Computed values

| Compound | Symmetry | Functional | Volume per atom [Å3/atom] | experiment |
|---|---|---|---|---|
| Pd2AgAu | R3m | DFT-r2SCAN | 16.1 | - |
| Au2Am(SO4)4 | C2/m | DFT-r2SCAN | 14.4 | - |
| Tl6MnTaS8 | P-43m | r²SCAN+rVV10 | 27.1 | - |
| Th2(BO4)(PO4) | P21/c | DFT-r2SCAN | 11.3 | volume = 11.22 Å³/atom (diffraction) |
| La2MgAg4In3 | P-4m2 | DFT-r2SCAN | 24.4 | - |
| C9H12Cl2N4 | P-1 | r²SCAN+rVV10 | 9.8 | - |
| La2Mg2Co15 | R-3m | DFT-r2SCAN | 13.7 | - |
| Mg2In3Ga4 | C2/c | DFT-r2SCAN | 21.4 | - |
| ZrNi15Sb4 | P4/mmm | DFT-r2SCAN | 12.6 | - |
| ZrAgZn | P-6m2 | DFT-r2SCAN | 17.7 | - |
| Pd7AgTe2 | I4/mmm | DFT-r2SCAN | 18.0 | - |
| Sr6Sn2ON | Fm-3m | r²SCAN+rVV10 | 27.5 | - |
| Ti2MnFePt2Al2 | P-4m2 | DFT-r2SCAN | 13.7 | - |
| C14H12N2O10Zn | P2_1/c | r²SCAN+rVV10 | 9.2 | - |
| tetragonal Fe3B | I-4 | DFT-r2SCAN | 9.9 | - |
| Cs4Rb2SbAs | P-6m2 | r²SCAN+rVV10 | 48.2 | - |
| Ba6AsN2Br3 | C2/m | r²SCAN+rVV10 | 31.6 | - |
| PrPt3B | P4mm | DFT-r2SCAN | 16.6 | volume = 16.15 Å³/atom (diffraction) |
| RbAcNb2O7 | P4/mmm | DFT-r2SCAN | 15.6 | - |
| CdPdPt2O6 | Cmmm | DFT-r2SCAN | 11.7 | - |
| α-LiAlSiO4 | R3 | DFT-r2SCAN | 11.2 | volume = 11.38 Å³/atom (diffraction) |
| Sc5Sb3 | P6_3/mcm | DFT-r2SCAN | 22.9 | - |
| YAg2Au4Al | R-3m | DFT-r2SCAN | 18.4 | - |
| RbCoSbCl6 | P312 | r²SCAN+U+rVV10 | 30.4 | - |
| Co4Ni15Cu | P4/mmm | DFT-r2SCAN | 10.6 | - |
| Rb2Cu2PaTe4 | C2/m | r²SCAN+rVV10 | 31.5 | - |
| LiInSnSe4 | I-4 | r²SCAN+rVV10 | 27.8 | - |
| Gd6NiSi2S14 | P3 | DFT-r2SCAN | 21.0 | - |
| Rb2PdCrS4 | Fddd | r²SCAN+rVV10 | 25.7 | - |
| Ta2Nb3Al | Cmmm | DFT-r2SCAN | 17.7 | - |
| Co2TiGe | Fm-3m | DFT-r2SCAN | 12.2 | - |
| Na2Ga2GeSe6 | Fdd2 | r²SCAN+rVV10 | 26.7 | - |